Relaxed structures from a DFT study of Sr on Al's site in MgAl2O4 (Fd-3m)

They can include metastable forms and reference structures, such as a clean host or a free molecule. Learned potentials proposed many of the starting structures, and made any amorphous part.

A periodic cell (Al23Mg12O48Sr, charge +1, net moment 2 μB), relaxed in HSE06 with forces of up to 0.16 eV/Å left:
84
Lattice="-8.0847 -4.0424 4.0424 -4.0424 4.0424 8.0847 -4.0424 8.0847 -4.0424" pbc="T T T"
Al -3.977 6.207 -1.953
O -5.911 6.168 -1.931
O -9.916 4.003 -0.136
Al -8.033 4.041 -0.051
O -4.168 6.197 -0.064
O -5.981 7.954 -0.103
Al -2.03 2.021 -0.002
Al -6.061 6.062 -0.001
O -3.928 1.905 0.115
O -6.142 4.17 0.101
O -7.954 5.927 0.061
Mg -11.177 4.983 0.946
Mg -7.062 1.016 1.012
Mg -7.041 9.14 0.957
O -7.946 4.078 1.833
O -8.29 7.857 1.83
O -3.93 0.1 1.91
O -2.142 1.913 1.911
O -6.212 5.956 1.929
Al -2.029 0.009 2.021
O -10.145 1.978 1.98
Al -4.04 2.02 2.02
Al -6.051 4.03 2.019
Al -8.145 5.917 1.951
Al -10 0.079 2.12
O -5.937 2.126 2.129
O -4.15 3.939 2.13
O -10.062 6.104 2.061
O -8.153 -0.101 2.158
O -12.261 4.003 2.207
Mg -5.053 -1.019 3.021
Mg -4.999 7.028 3.002
Mg -9.03 3.099 3.094
O -8.313 5.819 3.811
O -10.295 7.854 3.833
O -8.219 -1.921 3.905
O -4.151 2.135 3.925
O -5.941 3.917 3.934
O -9.967 -0.101 3.968
Al -8.082 -0.002 4.041
Al -6.049 2.019 4.042
Al -4.034 4.041 4.036
Al -10.174 5.919 3.978
Sr -8.082 8.083 4.041
O -6.198 0.098 4.115
Al -12.174 4.04 4.091
O -7.946 1.918 4.178
O -10.291 4.079 4.177
O -12.064 5.925 4.17
O -5.869 8.312 4.25
O -7.852 10.347 4.271
Mg -11.112 1.016 5.062
Mg -7.065 5.006 5.058
Mg -11.166 9.138 5.081
O -8.012 0.098 5.924
O -3.932 4.165 5.943
O -10.196 5.955 5.911
Al -6.164 -0.082 5.963
O -6.143 1.85 5.981
O -12.023 4.17 5.982
Al -8.082 2.019 6.074
Al -10.105 4.03 6.072
Al -12.125 6.062 6.062
O -5.979 6.232 6.143
O -12.226 7.954 6.143
O -9.994 2.126 6.186
O -8.19 3.917 6.182
O -14.054 6.168 6.214
O -7.874 8.31 6.253
Mg -9.103 -1.019 7.071
Mg -5.057 3.075 7.066
Mg -9.124 7.026 7.126
O -8.199 2.135 7.972
O -9.994 3.939 7.973
O -12.185 6.198 7.955
Al -10.104 2.02 8.084
Al -8.088 4.041 8.089
Al -14.076 6.205 8.147
O -10.213 0.1 8.194
O -12.008 1.905 8.195
O -6.181 4.165 8.191
O -10.213 1.913 9.982
Al -10.102 0.009 10.095
Al -12.125 2.02 10.093

A periodic cell (Al23Mg12O48Sr, charge +3), relaxed in HSE06 with forces of up to 0.21 eV/Å left:
84
Lattice="-8.0847 -4.0424 4.0424 -4.0424 4.0424 8.0847 -4.0424 8.0847 -4.0424" pbc="T T T"
Al -3.961 6.21 -1.958
Al -6.065 8.063 -2.035
O -5.881 6.136 -1.942
O -3.831 4.298 -1.624
O -9.945 4.051 -0.12
O -4.138 6.191 -0.055
O -5.939 7.904 -0.114
Al -8.06 4.041 -0.028
Al -6.048 5.995 -0.011
Al -2.022 1.991 0.064
O -6.187 4.107 0.099
O -7.931 5.969 0.147
O -3.906 1.879 0.162
Mg -6.875 9.267 0.86
Mg -7.113 1.018 1.013
Mg -11.126 5.085 0.981
O -10.124 1.817 1.817
O -3.917 0.055 1.93
O -7.965 4.029 1.856
O -6.138 5.807 1.897
O -2.134 1.867 1.97
Al -6.044 3.939 2.025
Al -8.02 5.849 2.021
O -9.901 6.267 2.04
Al -4.041 1.97 2.054
O -5.944 2.069 2.149
O -8.234 -0.083 2.155
O -4.153 3.889 2.156
O -12.207 3.995 2.186
Al -10.068 0.049 2.339
O -7.328 8.009 2.336
Mg -4.897 6.897 2.829
Mg -9.065 3.001 3.042
Mg -5.055 -1.018 3.07
O -6.363 8.159 3.285
O -8.293 5.854 3.831
O -10.471 7.838 3.831
O -8.225 -1.91 3.916
Al -8.083 -0.001 4.047
O -4.166 2.105 3.955
O -5.946 3.881 3.955
Al -10.18 5.92 3.958
O -9.952 -0.126 4.089
Al -6.055 1.994 4.069
Al -12.152 4.047 4.066
Al -4.056 4.042 4.057
O -10.272 4.089 4.123
O -12.076 5.933 4.139
O -6.192 0.084 4.196
O -7.959 1.908 4.182
O -7.877 10.296 4.247
Sr -8.398 8.07 4.393
Mg -11.131 0.981 5.108
Mg -7.053 5.006 5.057
Mg -11.239 9.195 5.08
O -8.124 0.126 5.915
O -12.011 4.22 5.939
O -3.958 4.204 5.947
O -10.182 5.994 5.88
Al -6.371 -0.042 6.034
O -6.142 1.804 6.023
Al -12.118 6.131 6.044
Al -8.145 2.051 6.065
Al -10.092 4.065 6.065
O -14.026 6.321 6.135
O -6.03 6.29 6.139
O -10.052 2.176 6.177
O -8.195 3.934 6.178
O -12.225 8.02 6.184
Mg -9.148 -0.981 7.091
Mg -5.054 3.071 7.057
Mg -9.129 6.967 7.209
O -12.275 6.155 7.927
O -8.244 2.162 7.951
O -10.012 3.989 7.961
Al -14.152 6.272 8.017
Al -10.136 2.072 8.084
Al -8.097 4.041 8.099
O -10.241 0.154 8.194
O -12.039 1.938 8.21
O -6.175 4.151 8.195
O -10.235 1.973 9.987
Al -10.109 0.103 10.085
Al -12.153 2.049 10.098

A periodic cell (Al23Mg12O48Sr, charge +3), relaxed in HSE06 with forces of up to 0.13 eV/Å left:
84
Lattice="-8.0847 -4.0424 4.0424 -4.0424 4.0424 8.0847 -4.0424 8.0847 -4.0424" pbc="T T T"
Al -3.996 6.237 -2.023
Al -6.08 8.053 -2.03
O -5.891 6.149 -1.945
O -3.857 4.418 -1.351
O -9.972 4.044 -0.138
Al -8.084 4.032 -0.055
O -4.145 6.107 -0.067
O -5.91 7.883 -0.103
Al -6.096 5.986 -0.027
Al -2.021 1.99 0.095
O -6.228 4.11 0.096
O -7.962 5.96 0.137
O -3.894 1.876 0.178
Mg -6.827 9.313 0.782
Mg -7.136 1.016 1.01
Mg -11.131 5.096 0.971
O -10.143 1.81 1.806
O -7.995 3.99 1.822
O -3.918 0.061 1.939
O -6.183 5.812 1.885
O -2.134 1.859 2.004
Al -6.072 3.942 2.016
Al -8.081 5.793 2.005
O -9.93 6.245 2.026
Al -4.053 1.972 2.062
O -5.951 2.069 2.133
O -4.174 3.896 2.149
O -8.218 -0.078 2.196
O -12.205 3.988 2.17
O -7.331 8.046 2.279
Al -10.026 0.11 2.443
Mg -4.885 6.867 2.785
Mg -5.064 -1.017 3.061
Mg -9.076 3.018 3.058
O -6.376 8.181 3.168
O -8.284 5.777 3.795
O -10.261 7.882 3.828
O -8.239 -1.928 3.896
O -5.957 3.883 3.932
Al -10.173 5.974 3.936
O -4.176 2.117 3.95
Al -12.144 4.115 4.044
Al -8.036 -0.014 4.093
Al -6.062 2.001 4.07
Al -4.075 4.05 4.054
O -10.295 4.107 4.108
O -12.075 5.953 4.128
O -9.895 -0.143 4.168
O -6.164 0.091 4.222
O -7.968 1.902 4.177
O -7.888 10.174 4.222
Sr -8.193 7.851 4.601
Mg -11.165 9.142 5.017
Mg -11.107 0.949 5.141
Mg -7.046 4.968 5.059
O -12.013 4.202 5.921
O -3.99 4.217 5.942
O -10.165 6.01 5.878
O -8.07 0.131 5.95
O -6.165 1.857 5.995
Al -10.099 4.074 6.05
Al -12.12 6.137 6.024
Al -6.306 -0.008 6.093
Al -8.131 2.056 6.07
O -14.04 6.347 6.11
O -6.121 6.396 6.104
O -10.053 2.181 6.178
O -8.202 3.937 6.186
O -12.229 8.033 6.157
Mg -9.137 -0.955 7.086
Mg -5.042 3.036 7.066
Mg -9.18 6.936 7.294
O -12.296 6.144 7.902
O -8.241 2.156 7.963
O -10.014 3.999 7.959
Al -14.169 6.278 7.984
Al -10.136 2.082 8.081
Al -8.096 4.032 8.104
O -10.262 0.166 8.178
O -12.058 1.956 8.21
O -6.165 4.152 8.195
O -10.249 1.981 9.979
Al -10.115 0.115 10.064
Al -12.158 2.062 10.089

A periodic cell (Al23Mg12O48Sr, charge +2, net moment 1 μB), relaxed in HSE06 with forces of up to 0.12 eV/Å left:
84
Lattice="-8.0847 -4.0424 4.0424 -4.0424 4.0424 8.0847 -4.0424 8.0847 -4.0424" pbc="T T T"
Al -3.984 6.256 -2.031
Al -6.07 8.065 -2.024
O -5.888 6.152 -1.946
O -3.851 4.403 -1.37
O -9.975 3.997 -0.149
O -4.132 6.116 -0.092
O -5.908 7.89 -0.117
Al -8.098 4.029 -0.037
Al -6.083 5.991 -0.025
Al -2.016 1.996 0.085
O -6.224 4.105 0.091
O -7.95 5.967 0.133
O -3.896 1.877 0.172
Mg -6.926 9.167 0.907
Mg -7.13 1.02 1.004
Mg -11.105 5.083 0.962
O -10.146 1.809 1.806
O -7.979 4.043 1.832
O -3.915 0.063 1.936
O -6.126 5.807 1.88
O -2.125 1.869 1.978
Al -6.064 3.953 2.013
Al -8.015 5.906 2.031
O -9.914 6.251 2.024
Al -4.038 1.971 2.069
O -5.947 2.071 2.135
O -4.16 3.878 2.148
O -8.211 -0.078 2.186
O -12.203 4.007 2.169
O -7.509 7.99 2.347
Al -10.023 0.103 2.412
Mg -4.964 6.972 2.841
Mg -9.065 3.031 3.033
Mg -5.058 -1.019 3.062
O -6.379 8.22 3.282
O -8.29 5.767 3.82
O -10.322 7.872 3.828
O -8.225 -1.924 3.897
O -5.944 3.883 3.935
Al -10.169 5.965 3.931
O -4.156 2.102 3.959
Al -4.061 4.047 4.046
Al -12.142 4.1 4.048
O -9.907 -0.129 4.148
Al -8.039 -0.01 4.092
Al -6.052 2.001 4.068
O -10.283 4.095 4.103
O -12.061 5.936 4.125
O -6.16 0.095 4.215
O -7.964 1.908 4.166
O -7.913 10.24 4.234
Sr -8.232 7.901 4.562
Mg -11.172 9.143 5.029
Mg -11.118 0.971 5.146
Mg -7.042 4.976 5.057
O -8.073 0.126 5.942
O -11.989 4.189 5.914
O -3.983 4.218 5.933
O -10.168 5.999 5.878
O -6.174 1.862 5.992
Al -10.097 4.069 6.043
Al -12.124 6.121 6.014
Al -6.293 -0.01 6.097
Al -8.127 2.051 6.066
O -14.04 6.332 6.06
O -6.094 6.371 6.125
O -10.032 2.179 6.174
O -8.194 3.937 6.184
O -12.227 8.024 6.163
Mg -9.133 -0.975 7.107
Mg -5.051 3.047 7.057
Mg -9.18 6.933 7.273
O -12.298 6.128 7.895
Al -14.2 6.174 7.929
O -8.236 2.16 7.965
O -10.008 3.997 7.96
Al -10.138 2.084 8.075
Al -8.091 4.034 8.101
O -10.253 0.182 8.171
O -12.059 1.965 8.194
O -6.168 4.159 8.191
O -10.245 1.976 9.982
Al -10.108 0.096 10.063
Al -12.153 2.06 10.082

A periodic cell (Al23Mg12O48Sr, net moment 1 μB), relaxed in DD-RSH-CAM with forces of up to 0.19 eV/Å left:
84
Lattice="-8.0847 -4.0424 4.0424 -4.0424 4.0424 8.0847 -4.0424 8.0847 -4.0424" pbc="T T T"
Al -6.071 8.072 -2.021
O -5.93 6.167 -1.92
Al -3.969 6.15 -1.943
O -9.897 3.982 -0.134
Al -8.023 4.034 -0.062
O -5.987 7.948 -0.108
Al -2.027 2.021 -0.005
Al -6.058 6.067 0.009
O -4.182 6.224 -0.043
O -3.93 1.901 0.121
O -6.14 4.187 0.113
O -7.959 5.929 0.096
Mg -6.963 9.217 0.893
Mg -7.096 1.01 1.007
Mg -11.171 4.941 0.955
O -8.293 7.876 1.723
O -7.934 4.054 1.834
O -3.938 0.101 1.91
O -2.152 1.899 1.919
O -6.225 5.955 1.948
O -10.13 1.996 1.997
Al -4.046 2.014 2.013
Al -6.041 4.024 2.017
Al -8.152 5.844 1.967
O -10.05 6.107 2.042
Al -10.025 0.078 2.084
O -5.937 2.119 2.138
O -4.152 3.931 2.131
O -8.136 -0.122 2.198
O -12.271 3.975 2.216
Mg -5.065 -1.03 3.02
Mg -9.039 3.101 3.109
Mg -5.004 7.076 3.052
O -8.321 5.825 3.79
O -10.331 7.839 3.791
O -8.214 -1.948 3.92
O -4.16 2.143 3.92
O -5.938 3.911 3.932
O -9.95 -0.121 3.96
Al -8.097 -0.011 4.035
Al -4.037 4.049 4.037
Al -10.193 5.978 3.988
Sr -8.056 8.109 4
Al -6.054 2.013 4.054
Al -12.166 4.037 4.092
O -6.189 0.092 4.164
O -7.935 1.925 4.179
O -10.289 4.114 4.179
O -12.093 5.898 4.179
O -7.834 10.365 4.276
Mg -11.114 1.008 5.033
Mg -7.075 5.016 5.048
Mg -11.143 9.097 5.028
O -8.066 0.114 5.892
O -3.925 4.159 5.939
O -10.195 5.966 5.919
Al -6.269 -0.083 6.023
O -6.164 1.857 5.987
O -12.012 4.174 5.985
Al -8.104 2.032 6.065
Al -10.114 4.049 6.069
Al -12.111 6.067 6.067
O -12.229 7.97 6.138
Al -14.136 8.091 6.066
O -10.005 2.138 6.18
O -8.199 3.923 6.182
O -14.035 6.182 6.209
O -5.958 6.198 6.157
O -7.856 8.322 6.234
Mg -9.094 -1.019 7.072
Mg -5.049 3.083 7.085
Mg -9.075 7.086 7.1
O -12.152 6.236 7.94
O -8.213 2.138 7.963
O -9.998 3.934 7.971
Al -10.109 2.02 8.08
Al -8.097 4.043 8.088
O -10.218 0.097 8.198
O -12.001 1.895 8.201
O -6.197 4.163 8.201
Al -14.045 6.154 8.167
O -13.898 4.291 8.319
O -10.214 1.9 9.978
Al -12.128 2.018 10.106

A periodic cell (Al23Mg12O48Sr, charge -1), relaxed in DD-RSH-CAM with forces of up to 0.14 eV/Å left:
84
Lattice="-8.0847 -4.0424 4.0424 -4.0424 4.0424 8.0847 -4.0424 8.0847 -4.0424" pbc="T T T"
Al -6.066 8.078 -2.011
Al -3.966 6.15 -1.928
O -5.925 6.163 -1.93
O -3.789 4.295 -1.775
O -9.909 3.976 -0.149
Al -8.029 4.041 -0.056
O -5.991 7.952 -0.11
Al -2.018 2.024 0
O -7.939 5.891 0.028
Al -6.062 6.062 -0.001
O -4.186 6.236 -0.031
O -3.922 1.896 0.122
O -6.132 4.174 0.107
Mg -11.175 4.93 0.949
Mg -7.099 1.013 1.011
Mg -7.097 9.086 0.978
O -7.935 4.104 1.822
O -8.33 7.83 1.779
O -3.932 0.104 1.91
O -2.142 1.905 1.913
Al -8.156 5.973 1.923
O -6.198 5.963 1.929
O -10.125 2.009 2
Al -4.04 2.019 2.019
Al -6.057 4.047 2.007
O -10.081 6.073 2.042
Al -10.022 0.088 2.102
O -5.937 2.135 2.126
O -4.149 3.934 2.129
O -8.145 -0.122 2.192
O -12.273 3.976 2.216
Mg -5.055 -1.015 3.055
Mg -9.03 3.154 3.094
Mg -5.016 7.081 3.055
O -8.334 5.792 3.789
O -10.344 7.831 3.793
O -8.212 -1.957 3.912
O -4.158 2.143 3.916
O -5.934 3.921 3.922
O -9.931 -0.122 3.979
Al -8.082 -0.003 4.041
Al -6.062 2.015 4.039
Al -4.032 4.041 4.033
Al -10.199 5.974 3.968
Sr -8.079 8.078 4.046
O -6.233 0.119 4.106
Al -12.179 4.042 4.096
O -7.952 1.952 4.172
O -10.301 4.106 4.189
O -12.094 5.892 4.185
O -7.832 10.364 4.291
Mg -11.113 1.013 5.025
Mg -7.081 5.008 5.042
Mg -11.146 9.086 5.027
O -8.017 0.12 5.89
O -3.922 4.16 5.936
O -10.195 5.963 5.924
Al -6.138 -0.087 5.985
O -6.159 1.885 5.965
O -12.017 4.175 5.993
Al -8.084 2.017 6.062
Al -10.116 4.047 6.068
Al -12.125 6.063 6.062
O -12.233 7.952 6.132
Al -14.134 8.078 6.057
O -9.998 2.135 6.186
O -8.202 3.922 6.189
O -14.054 6.162 6.199
O -5.965 6.195 6.158
Mg -9.067 -1.014 7.069
Mg -5.04 3.068 7.083
Mg -9.069 7.081 7.107
O -12.155 6.235 7.938
O -8.207 2.143 7.966
O -9.995 3.935 7.975
Al -10.104 2.02 8.083
Al -8.09 4.041 8.091
O -10.213 0.105 8.192
O -12.001 1.896 8.202
O -6.187 4.16 8.201
Al -14.052 6.149 8.156
O -13.9 4.295 8.335
O -10.211 1.904 9.981
Al -12.125 2.024 10.106

A periodic cell (Al23Mg12O48Sr, net moment 1 μB), relaxed in DD-RSH-CAM with forces of up to 0.15 eV/Å left:
84
Lattice="-8.0847 -4.0424 4.0424 -4.0424 4.0424 8.0847 -4.0424 8.0847 -4.0424" pbc="T T T"
Al -6.057 8.089 -2.009
O -5.907 6.179 -1.914
Al -3.95 6.158 -1.918
O -3.801 4.293 -1.777
O -9.905 3.974 -0.145
O -5.983 7.969 -0.102
Al -2.014 2.018 -0.005
Al -8.029 4.035 -0.045
O -7.94 5.895 0.028
Al -6.054 6.068 0.011
O -4.181 6.236 -0.026
O -3.919 1.893 0.124
O -6.134 4.175 0.111
Mg -7.087 1.007 1.009
Mg -11.166 4.941 0.954
Mg -7.095 9.097 0.983
O -7.939 4.11 1.832
O -8.329 7.836 1.8
O -3.924 0.096 1.905
O -2.142 1.9 1.909
Al -8.135 5.974 1.928
O -6.204 5.965 1.927
O -10.121 1.994 1.991
Al -4.04 2.018 2.017
Al -6.05 4.048 2.008
Al -10.037 0.076 2.097
O -5.941 2.137 2.123
O -4.148 3.933 2.125
O -10.078 6.105 2.073
O -8.16 -0.121 2.175
O -12.257 3.984 2.229
Mg -5.049 -1.02 3.032
Mg -9.012 3.102 3.084
Mg -5.026 7.087 3.051
O -8.331 5.832 3.799
O -10.39 7.883 3.837
O -8.2 -1.949 3.909
O -4.158 2.138 3.911
O -5.937 3.922 3.922
O -9.922 -0.123 3.987
Al -8.085 -0.012 4.028
Al -6.054 2.031 4.025
Al -4.031 4.042 4.026
Al -10.158 5.852 3.972
O -6.227 0.113 4.063
Al -12.183 4.036 4.103
Sr -8.13 8.115 4.07
O -7.942 1.924 4.184
O -10.285 4.058 4.187
O -12.03 5.927 4.165
O -5.896 8.319 4.268
O -7.841 10.366 4.291
Mg -11.111 1.01 5.028
Mg -7.075 5.017 5.046
Mg -11.229 9.215 5.159
Al -6.103 -0.085 5.863
O -7.962 0.094 5.932
O -3.919 4.163 5.927
O -10.169 5.956 5.9
O -6.13 1.857 5.961
O -12.008 4.181 5.986
Al -8.064 2.012 6.068
Al -10.102 4.026 6.079
Al -12.109 6.064 6.065
O -12.229 7.946 6.136
Al -14.141 8.071 6.055
O -9.982 2.12 6.187
O -8.187 3.911 6.185
O -14.04 6.166 6.192
O -5.963 6.197 6.164
Mg -9.095 -1.029 7.06
Mg -5.035 3.083 7.076
Mg -9.067 7.076 7.118
O -12.162 6.221 7.943
O -8.201 2.143 7.963
O -9.991 3.931 7.969
Al -10.108 2.014 8.077
Al -8.085 4.047 8.086
O -10.209 0.101 8.188
O -12 1.901 8.194
O -6.182 4.159 8.202
Al -14.062 6.147 8.151
O -10.199 1.898 9.971
Al -12.124 2.021 10.097

A periodic cell (Al23Mg12O48Sr, charge +1, net moment 2 μB), relaxed in DD-RSH-CAM:
84
Lattice="-8.0847 -4.0424 4.0424 -4.0424 4.0424 8.0847 -4.0424 8.0847 -4.0424" pbc="T T T"
Al -6.068 8.069 -2.02
Al -3.989 6.146 -1.942
O -5.923 6.158 -1.923
O -9.907 4.033 -0.134
Al -8.02 4.041 -0.064
O -5.977 7.946 -0.11
Al -2.029 2.009 0.017
Al -6.062 6.06 -0.006
O -4.176 6.216 -0.039
O -3.925 1.904 0.128
O -6.147 4.167 0.109
O -7.956 5.927 0.09
Mg -6.957 9.222 0.881
Mg -7.065 1.022 1.018
Mg -11.185 4.992 0.962
O -8.274 7.877 1.719
O -7.949 4.048 1.824
O -3.928 0.103 1.915
O -2.147 1.894 1.928
O -6.234 5.939 1.933
O -10.135 1.962 1.968
Al -4.044 2.016 2.018
Al -6.052 4.01 2.02
Al -8.162 5.843 1.96
O -5.935 2.122 2.141
O -4.161 3.941 2.137
O -10.051 6.12 2.051
O -8.191 -0.098 2.158
Al -10.059 0.068 2.207
O -12.259 3.967 2.204
Mg -4.922 6.944 2.916
Mg -5.059 -1.025 3.024
Mg -9.046 3.09 3.102
O -8.308 5.832 3.793
O -10.258 7.854 3.805
O -8.221 -1.921 3.906
O -4.16 2.146 3.92
O -5.943 3.913 3.935
O -9.949 -0.117 4.009
Al -8.087 -0.002 4.046
Al -4.042 4.041 4.043
Al -10.184 5.978 3.99
Sr -8.028 8.083 3.986
O -6.199 0.095 4.15
Al -6.057 2.017 4.056
Al -12.162 4.041 4.078
O -7.947 1.918 4.179
O -10.287 4.114 4.175
O -12.087 5.908 4.177
O -7.834 10.334 4.267
Mg -11.138 9.09 5.03
Mg -11.115 1.008 5.057
Mg -7.077 5.004 5.057
O -8.05 0.114 5.908
O -3.933 4.169 5.944
O -10.203 5.965 5.925
Al -6.249 -0.071 6.018
O -6.16 1.856 5.982
O -12.016 4.178 5.978
Al -8.1 2.03 6.072
Al -10.105 4.055 6.07
Al -12.12 6.064 6.064
O -12.235 7.958 6.148
O -10.011 2.145 6.19
O -8.201 3.919 6.191
O -14.058 6.185 6.236
O -5.98 6.225 6.161
O -7.846 8.312 6.216
Mg -9.098 -1.011 7.074
Mg -5.056 3.077 7.079
Mg -9.071 7.076 7.097
O -8.212 2.135 7.968
O -9.998 3.936 7.972
O -12.216 6.197 7.958
Al -10.102 2.023 8.088
Al -8.095 4.041 8.096
O -10.22 0.098 8.205
O -12.004 1.893 8.204
O -6.189 4.163 8.202
Al -14.086 6.281 8.164
O -13.845 4.247 8.276
O -10.224 1.917 9.979
Al -10.104 0.029 10.096
Al -12.14 2.023 10.1

A periodic cell (Al23Mg12O48Sr, charge +3), relaxed in DD-RSH-CAM with forces of up to 0.23 eV/Å left:
84
Lattice="-8.0847 -4.0424 4.0424 -4.0424 4.0424 8.0847 -4.0424 8.0847 -4.0424" pbc="T T T"
Al -6.081 8.034 -2.008
O -5.903 6.127 -1.897
Al -4 6.143 -1.89
O -3.814 4.287 -1.667
Al -8.033 4.042 -0.053
O -9.931 4.13 -0.091
O -5.981 7.914 -0.101
Al -6.096 6.012 0.017
Al -2.02 1.971 0.079
O -6.19 4.114 0.115
O -4.185 6.224 0.081
O -3.902 1.892 0.182
O -7.962 5.938 0.172
Mg -6.545 9.627 0.522
Mg -7.13 1.014 1.019
Mg -11.188 5.069 1.011
O -7.995 3.952 1.843
O -3.929 0.063 1.928
O -10.13 1.837 1.878
O -6.237 5.798 1.931
O -2.152 1.869 2.036
Al -6.077 3.935 2.031
Al -8.144 5.697 2.011
O -9.962 6.244 2.046
Al -4.071 1.974 2.055
O -7.022 8.117 2.126
O -8.251 -0.095 2.171
O -5.942 2.08 2.154
O -12.229 3.941 2.225
O -4.184 3.962 2.168
Al -10.096 0.033 2.367
Mg -4.564 6.545 2.497
O -6.187 8.061 2.945
Mg -5.062 -1.016 3.086
Mg -9.094 3.016 3.105
O -8.316 5.851 3.792
O -10.419 7.85 3.819
O -8.237 -1.92 3.921
O -4.171 2.132 3.946
Al -8.074 -0.002 4.039
O -5.965 3.872 3.958
Al -10.23 5.986 3.996
O -9.925 -0.17 4.094
Al -6.051 1.996 4.089
Al -12.171 4.045 4.089
Al -4.087 4.043 4.085
O -10.309 4.143 4.147
O -6.207 0.093 4.214
O -7.964 1.916 4.196
O -12.194 5.913 4.18
Sr -8.279 8.063 4.269
O -7.835 10.292 4.275
Mg -11.097 0.914 5.04
Mg -7.076 5.003 5.046
Mg -11.214 9.148 5.055
O -8.122 0.166 5.891
O -10.221 6.001 5.903
O -6.15 1.817 6.023
O -12.026 4.219 5.982
O -3.963 4.212 5.964
Al -6.391 -0.027 6.063
Al -8.157 2.068 6.066
Al -10.117 4.093 6.082
Al -12.139 6.118 6.093
O -6.029 6.277 6.146
O -10.119 2.171 6.195
O -8.229 3.932 6.185
O -14.055 6.332 6.233
O -12.239 8.016 6.189
Mg -9.086 -0.913 7.051
Mg -5.04 3.07 7.082
Mg -9.1 7.019 7.185
O -8.265 2.148 7.948
O -10.012 3.978 7.973
O -12.3 6.188 7.96
Al -10.139 2.066 8.111
Al -8.114 4.04 8.116
Al -14.141 6.427 8.142
O -10.255 0.079 8.225
O -12.033 1.911 8.211
O -6.182 4.149 8.23
O -10.241 1.961 9.984
Al -10.116 0.107 10.118
Al -12.175 2.046 10.093

A periodic cell (Al23Mg12O48Sr, charge +2, net moment 1 μB), relaxed in DD-RSH-CAM with forces of up to 0.12 eV/Å left:
84
Lattice="-8.0847 -4.0424 4.0424 -4.0424 4.0424 8.0847 -4.0424 8.0847 -4.0424" pbc="T T T"
O -5.876 6.15 -1.957
Al -3.987 6.29 -2.012
Al -6.071 8.075 -2.015
O -3.867 4.288 -1.433
O -9.958 4 -0.143
O -4.117 6.158 -0.122
O -5.922 7.899 -0.132
Al -8.084 4.037 -0.033
Al -6.05 6.004 -0.023
Al -2.025 1.997 0.085
O -6.208 4.111 0.097
O -7.928 5.961 0.138
O -3.9 1.87 0.176
Mg -6.909 9.18 0.908
Mg -7.119 1.017 1.011
Mg -11.108 5.084 0.956
O -10.17 1.772 1.816
O -7.966 4.047 1.838
O -3.914 0.072 1.933
O -6.123 5.805 1.88
O -2.136 1.875 1.966
Al -6.05 3.961 2.016
Al -8.008 5.894 2.029
O -9.916 6.257 2.023
Al -4.036 1.979 2.069
O -5.939 2.085 2.139
O -8.205 -0.085 2.188
O -4.153 3.886 2.156
O -12.211 4.021 2.169
Al -9.995 0.069 2.383
O -7.449 8.004 2.353
Mg -4.965 6.97 2.849
Mg -9.066 3.03 3.032
Mg -5.051 -1.017 3.071
O -6.365 8.221 3.3
O -8.299 5.804 3.815
O -10.363 7.863 3.815
O -8.238 -1.91 3.901
O -5.937 3.88 3.939
Al -10.185 5.955 3.932
O -4.155 2.106 3.956
Al -4.055 4.047 4.05
O -9.931 -0.116 4.112
Al -8.055 0 4.089
Al -6.05 2.002 4.072
Al -12.143 4.058 4.06
O -10.277 4.101 4.106
O -12.07 5.911 4.134
O -6.181 0.098 4.217
O -7.962 1.91 4.17
O -7.896 10.277 4.247
Sr -8.266 7.962 4.502
Mg -7.06 4.982 5.043
Mg -11.195 9.142 5.035
Mg -11.128 1.003 5.138
O -8.093 0.129 5.927
O -11.987 4.185 5.923
O -3.969 4.219 5.934
O -10.186 5.984 5.875
O -6.182 1.85 5.994
Al -10.106 4.063 6.041
Al -12.129 6.106 6.016
Al -6.332 -0.021 6.087
Al -8.132 2.058 6.066
O -14.031 6.335 6.08
O -6.064 6.352 6.125
O -10.026 2.183 6.183
O -8.201 3.934 6.185
O -12.226 8.014 6.174
Mg -9.132 -0.987 7.11
Mg -5.055 3.061 7.061
Mg -9.232 6.871 7.296
O -12.291 6.14 7.904
Al -14.19 6.192 7.936
O -8.241 2.166 7.962
O -10.001 3.995 7.958
Al -10.135 2.079 8.078
Al -8.091 4.033 8.105
O -10.248 0.178 8.183
O -12.043 1.958 8.2
O -6.175 4.167 8.2
O -10.24 1.966 9.985
Al -10.098 0.09 10.067
Al -12.142 2.048 10.088
